DFT results

DFT (PBEsol) predicts that Al3Co6MoHf2 [P4/mmm] (+3.6% biaxial strain in the (001) plane) has a cell volume per atom of 13.4 Å³/atom.
DFT (r2SCAN) gives ordered Ba2Sn0.5Ge0.5Bi2 [Cm] (-1.2% biaxial strain in the (010) plane) a cell volume per atom of 38.2 Å³/atom.
SevenNet-l3i5 (machine-learned potential) gives ordered Mg0.8Zn0.2Se0.2Te0.8 [R3m] a cell volume per atom of 31.9 Å³/atom.
hybrid DFT (HSE06) predicts that Al5InAs3Sb3 [P3m1] has a cell volume per atom of 27.0 Å³/atom.
rVV10 predicts that C14H4S12 [P-1] (+1% uniaxial strain along [010]) has a cell volume per atom of 15.2 Å³/atom. Measurements on unstrained C14H4S12 (P-1) find a volume of 15.67 Å³/atom (292 K, diffraction).
PET-OMAD-S (machine-learned potential) gives Mo4VNb [P2_1/m] (+2.4% biaxial strain in the (001) plane) a cell volume per atom of 15.6 Å³/atom.
MACE-MPA-0 (machine-learned potential) gives Mg3Ni2Y [P6/mmm] a cell volume per atom of 18.8 Å³/atom.
rev-vdW-DF2 predicts that Re2VWTe8 [Imm2] has a cell volume per atom of 25.2 Å³/atom.
DFT (PBEsol) gives ordered K0.5Rb2.5AgBr2 [C2/m] a cell volume per atom of 40.9 Å³/atom.
PET-OMat-S (machine-learned potential) predicts that CuAuPt4Co2 [P4mm] has a cell volume per atom of 14.4 Å³/atom.
DFT (PBEsol) gives Y2AuPd3 [P4mm] a cell volume per atom of 18.9 Å³/atom.
DFT (r2SCAN) predicts that GaZnAg6 [P4/mmm] has a cell volume per atom of 16.7 Å³/atom.
DFT (PBEsol) gives Co2Zr2HfSc2 [P1] (-1% uniaxial strain along [100]) a cell volume per atom of 18.7 Å³/atom.
r²SCAN+rVV10 predicts that GaCrSe3 [P2_1/m] (no spin) has a cell volume per atom of 20.6 Å³/atom. In the lab, GaCrSe3 (Pnma) shows a volume of 23.41 Å³/atom (diffraction).
SevenNet-0 (machine-learned potential) predicts that W4VGe3 [I4/mcm] (+1.5% biaxial strain in the (001) plane) has a cell volume per atom of 15.3 Å³/atom.
MACE-MPA-0 (machine-learned potential) gives NiIr2 [Fmmm] a cell volume per atom of 13.5 Å³/atom.